First-principles data

Calculations on Pd5PtAs (P4/mmm, no. 123) (+0.75% isotropic strain within the (001) plane) with MACE-MPA-0 (machine-learned potential) yield an average volume per atom of 16 Å^3/atom.

With SevenNet-l3i5+D3(BJ) (machine-learned potential), we obtain for BiCuO2 (Pma2, no. 28) (at 5 GPa) (remark: doubtful: it relaxed to a cell whose proportions differ from the given one's by over 8%) an average volume per atom of 14 Å^3/atom.

Calculations on SbBPAs (R3m, no. 160) with vdW-DF-C09 yield an average volume per atom of 19 Å^3/atom.

With PBEsol, we obtain for Al5FeHf (P4/mmm, no. 123) (-1.2% isotropic strain within the (110) plane) an average volume per atom of 16 Å^3/atom.

Calculations on SnCr3O8 (P2, no. 3) with r2SCAN yield an average volume per atom of 10 Å^3/atom.

Experimentally, C14H10Cl4FeO2S7 (P-1) at ambient pressure has a volume of 14.71 Å³/atom (296 K, diffraction). With r2SCAN+D3(BJ), we obtain for C14H10Cl4FeO2S7 (P-1, no. 2) (at 4 GPa) an average volume per atom of 12 Å^3/atom.

With r2SCAN, we obtain for VHf2B6 (P6/mmm, no. 191) an average volume per atom of 9 Å^3/atom.

With PBEsol, we obtain for ZrAg2Rb2Se4 (C222, no. 21) (at 4 GPa) an average volume per atom of 26 Å^3/atom.

Calculations on TlAg2O4 (I4_1/a, no. 88) with MACE-MPA-0 (machine-learned potential) yield an average volume per atom of 13 Å^3/atom.

Calculations on HfTiP (P-62m) (+1% uniaxial strain along [11-20]) with rMS-RPBEl yield an average volume per atom of 16 Å^3/atom.

Calculations on Co3Ge (Fm-3m, no. 225) with GAM yield an average volume per atom of 11 Å^3/atom.

With r2SCAN, we obtain for FeLa2LiO6 (R-3, no. 148) (ε_[0001] = +0.75%, uniaxial) (remark: not the ground state) an average volume per atom of 11 Å^3/atom.

Experimentally, C5H12O4 (I-4) at ambient pressure has a volume of 7.49 Å³/atom (15 K, diffraction). With rVV10, we obtain for C5H12O4 (I-4) (at 4 GPa) an average volume per atom of 7 Å^3/atom.

As measured, Ag (Fm-3m) at ambient pressure has a volume of 17.05 Å³/atom (293 K, diffraction). Calculations on body-centered cubic elemental silver (at 2 GPa) with rVV10 yield an average volume per atom of 18 Å^3/atom.

Calculations on MgCdSe2 (P4/mmm) with WC yield an average volume per atom of 22 Å^3/atom.

With PBEsol, we obtain for MgCd2Hg2S5 (R3m) (at 8 GPa) an average volume per atom of 22 Å^3/atom.

Calculations on PbS2O8 (C2/m) with r2SCAN+rVV10 yield an average volume per atom of 13 Å^3/atom.

Calculations on MnNi10 (C2/m) (+2.4% uniaxial strain along [010]) with MEAM (force field) yield an average volume per atom of 11 Å^3/atom.

With PBEsol, we obtain for Cu10Ag4PtNi (Pm, no. 6) an average volume per atom of 13 Å^3/atom.

With EAM (force field), we obtain for Al6Ag2NiMo (Amm2, no. 38) (at 3 GPa) (remark: doubtful: it relaxed to a cell whose proportions differ from the given one's by over 8%) an average volume per atom of 16 Å^3/atom.

As measured, TaTe2 (C2/m) at ambient pressure has a volume of 26.32 Å³/atom (diffraction). With rev-vdW-DF2, we obtain for 1T'-tantalum(IV) telluride (C2/m, no. 12) (at 4.5 GPa) an average volume per atom of 24 Å^3/atom.

Experimentally, unstrained AgAlO2 (Pna21) has a volume of 12.73 Å³/atom (diffraction). Calculations on β-silver aluminum oxide (ε_[010] = +0.5%, uniaxial) with PBEsol yield an average volume per atom of 13 Å^3/atom.

Calculations on Pt3TeSe3S2 (Cm) (-1.5% biaxial strain in the (010) plane) with PBEsol yield an average volume per atom of 20 Å^3/atom.

With r2SCAN+D3(BJ)-ATM, we obtain for WTaS2Se2 (P-3m1, no. 164) an average volume per atom of 20 Å^3/atom.

Calculations on Cu6PbWS8 (F-43m) with PBEsol yield an average volume per atom of 20 Å^3/atom.

With r2SCAN, we obtain for In5N2Sb3 (Imm2, no. 44) an average volume per atom of 26 Å^3/atom.

Calculations on Cr2LuYO8 (I-4m2, no. 119) (ferromagnetic order) with r2SCAN yield an average volume per atom of 13 Å^3/atom.

With mBEEF, we obtain for Sr3Pb3N2Bi2 (P-3m1, no. 164) (at 4 GPa) an average volume per atom of 26 Å^3/atom.

Calculations on Cr3Mo2C2 (C2/m, no. 12) (ε_[100] = -1.2%, uniaxial) with r2SCAN yield an average volume per atom of 10 Å^3/atom.

In the lab, C12H14Cl4N4O2Pt (P-1) shows a volume of 11.25 Å³/atom (173 K, diffraction). Calculations on C12H14Cl4N4O2Pt (P-1) with rVV10 yield an average volume per atom of 11 Å^3/atom.

Calculations on CuYTe2 (C2/m, no. 12) with HSE12s yield an average volume per atom of 28 Å^3/atom.

With LDA, we obtain for C3I3N3 (R-3c, no. 167) (at 3 GPa) an average volume per atom of 18 Å^3/atom.